Q: What does DFT-r2SCAN give for W2CoNiSi2 (Ama2) (no spin)?
A: The volumetric mass density is 12.43 g cm⁻³, the crystal binding energy relative to isolated atoms is 6.17 eV atom⁻¹ and the density of states at the Fermi level is 0.755 per eV per atom.

Task: estimate the DFT-PBE result for NaNbO3 (Pm-3m) (compare: structure).
Answer: volume per atom (PBE) 12.57 Å³/atom and PBE formation energy -2.479 eV atom⁻¹
When it is measured, the volume is 12.24 Å³/atom (diffraction). When NaNbO3 (Pbcm) is measured, the formation enthalpy is -1315.9 kJ/mol (298 K).

Task: estimate the DFT-r2SCAN result for Lu2Pt2In (P4/mbm).
Answer: atomic volume 20.8 Å³/atom

Task: estimate the DFT-HSE06 result for Al2Te5 (I4/m, no. 87).
Answer: theoretical E_g (direct) 2.01 eV and theoretical fundamental gap including spin–orbit effects 1.59 eV

Task: estimate the DFT-r2SCAN result for RuScBa2O6 (I4/mmm, no. 139).
Answer: theoretical bandgap energy 1.17 eV

Task: estimate the PBE0 result for alpha-lead fluoride (Pnma, no. 62).
Answer: E_form -2.40 eV atom⁻¹
Measurements on PbF2 (Pnma) find a formation enthalpy of -664 kJ/mol (orthorhombic).

Q: What does r²SCAN+rVV10 give for AcNaCs2I6 (P2_1/c, no. 14)?
A: The volumetric mass density is 4.64 g cm⁻³, the formation energy ΔE_cp relative to the most competing phases is 32 meV per atom and the crystal binding energy relative to isolated atoms is 3.27 eV atom⁻¹.

Q: What does r²SCAN+U give for LiMnO2 (I41/amd)?
A: The volumetric mass density is 4.38 g cm⁻³ and the density of states at the Fermi level is 0.136 per eV per atom.
When LiMnO2 (orthorhombic, Pmmn) is measured, the density is 4.2 g/cm³.

Task: estimate the DFT-r2SCAN result for Be4RhNb (Cmmm, no. 65).
Answer: magnetic moment 0.00 μB/atom

Q: What does r²SCAN+rVV10 give for VSe4 (C2/c, no. 15)?
A: The volumetric mass density is 4.79 g cm⁻³, the formation energy ΔE_cp relative to the most competing phases is 27 meV per atom and the crystal binding energy relative to isolated atoms is 3.64 eV atom⁻¹.

Q: What does r²SCAN+U+rVV10 give for Mn2NiCl6 (P2/m, no. 10)?
A: The atomic volume is 21.1 Å³/atom.

Q: What does DFT-r2SCAN give for BeMgSi (Pnma, no. 62) (non-spin-polarized)?
A: The atomic volume is 14.6 Å³/atom.